Computed values

FePd₈ (I4/mmm), neutral palladium vacancy (next to 1 Fe and 11 Pd), supercell of 27 atoms / DFT-HSE06 / largest atomic spin magnetic moment: 3.849 μB
Y6IrO12 (R-3) / vdW-DF2 / largest atomic spin magnetic moment: 1.574 μB
MoGeO4 (I41md), (110) surface, 6.8 Å film / DFT-PBEsol / largest atomic spin magnetic moment: 0.000 μB
BaNb2O6 (Pbam), Re substituting for Nb, 1 in 8 / r2SCAN+rVV10 (remark: doubtful: differences from other cells or methods may come from unequal k-meshes, smearings or other settings) / largest atomic spin magnetic moment: 0.936 μB
chromium gallium carbide MAX phase, mercury-on-gallium substitution, 1/8 substitution / DFT-r2SCAN / largest atomic spin magnetic moment: 1.956 μB
MnAl₃ (I4/mmm) / DFT-PBEsol / largest atomic spin magnetic moment: 1.828 μB
tavorite-type LiCoSO₄F / DFT (LDA) / largest atomic spin magnetic moment: 2.570 μB
FePt₄Zn (P4/mmm), (110) surface plane, 7.7 Å slab / DFT-HSE06 (remark: doubtful: the cells may be in different spin or electronic states, so their differences needn't come from the stated change) / largest atomic spin magnetic moment: 3.743 μB
RbK2OsO4 (I-4m2), (100) surface, 9.5 Å film / DFT-r2SCAN / largest atomic spin magnetic moment: 0.558 μB
IrAu₅ (P1̄) / DFT-HSE06 (remark: doubtful) / largest atomic spin magnetic moment: 0.947 μB
Sr₂AlBiO₆ (P2₁/c), neutral bismuth vacancy, supercell of 40 atoms / DFT-PBEsol / largest atomic spin magnetic moment: 0.561 μB
AgTl₂VCl₆, (101̄0) surface slab, approximately 12 Å thick, indexed in the ordered unit cell, with Br on the outermost Cl sites / HISS / largest atomic spin magnetic moment: 1.834 μB
SrCrMn2F8 (Cmmm), (010) surface, 11.1 Å film / DFT-HSE06 (remark: not the ground state) / largest atomic spin magnetic moment: 4.467 μB
cubic perovskite potassium nickel trifluoride / WC / largest atomic spin magnetic moment: 1.557 μB; vs observed: ordered moment = 2.2 μB (perovskite, for Ni)
Ni₂PtF₈ (C2/m), (001) surface plane, 12.5 Å slab / DFT-r2SCAN (remark: not the ground state) / largest atomic spin magnetic moment: 1.745 μB
NiCuF₆ (R3̄), (112̄0) surface plane, 4.9 Å slab / DFT-PBEsol / largest atomic spin magnetic moment: 1.810 μB
orthorhombic BaSi2 (Pnma), F substituting for Si (site 1 of 3), 3.12% F / DFT-HSE06 (remark: doubtful: the result may have an error that comes from the set-up or the analysis) / largest atomic spin magnetic moment: 0.119 μB
Ra₂AsI (R3̄m), neutral iodine self-interstitial, supercell of 28 atoms / DFT-PBEsol (remark: doubtful: differences from other cells or methods may come from unequal k-meshes, smearings or other settings) / largest atomic spin magnetic moment: 0.484 μB
Mn₂CuAs₂O₈ (P1̄) / PBEsol+U / largest atomic spin magnetic moment: 4.616 μB
Mn3Se4Te2 (P3m1), neutral Mn vacancy (site 2 of 3), 36-atom cell / HISS / largest atomic spin magnetic moment: 4.081 μB
europium hydride bromide (P4/nmm) / DFT-r2SCAN / largest atomic spin magnetic moment: 6.574 μB
CaV₃O₈ (C2/m), (110) surface plane, 4.7 Å slab / DFT-HSE06 / largest atomic spin magnetic moment: 0.849 μB
Li₃SbNi₂O₆ (C2/m) / r2SCAN+rVV10 / largest atomic spin magnetic moment: 1.658 μB; vs observed: ordered moment = 1.62 μB (for Ni, low-temperature neutron powder diffraction)
tantalum pentoxide (Cmmm), iridium-on-tantalum substitution, 1/8 substitution / DFT-HSE06 (remark: doubtful: differences from other cells or methods may come from unequal k-meshes, smearings or other settings) / largest atomic spin magnetic moment: 0.895 μB
GdInS2 (R-3m) / r2SCAN+SOC / largest atomic spin magnetic moment: 6.738 μB / max. abs. orbital moment on a single atom: 0.002 μB
Ca₂TeCl₂ (P3̄m1), bromine-on-tellurium substitution, 1/6 substitution / HLE17 / largest atomic spin magnetic moment: 0.059 μB
paramontroseite vanadium dioxide (Pnma), hafnium-on-vanadium substitution, 1/8 substitution / HSE03 (remark: doubtful: the cells may differ in a second way, such as a distortion that only some of them made, so their differences needn't come from the stated change) / largest atomic spin magnetic moment: 1.125 μB
NiBF5 (C2/c) / BEEF-vdW (remark: not the ground state) / largest atomic spin magnetic moment: 1.748 μB
MgSnCoF₆ (P312), (112̄0) surface plane, 5.3 Å slab / r2SCAN+rVV10 / largest atomic spin magnetic moment: 2.610 μB
Sr₂LaNbN₄ (Pmn2₁), neutral niobium vacancy, supercell of 32 atoms / DFT-r2SCAN (remark: doubtful: differences from other cells or methods may come from unequal k-meshes, smearings or other settings) / largest atomic spin magnetic moment: 1.409 μB
manganese telluride (I4̄m2) / TASK / largest atomic spin magnetic moment: 4.455 μB; vs observed: MnTe (NiAs type, P63/mmc): ordered moment = 5 μB (for Mn)
manganese dioxide (I4/m), (110) surface plane, 13.7 Å slab / DFT-HSE06 (remark: not the ground state) / largest atomic spin magnetic moment: 2.775 μB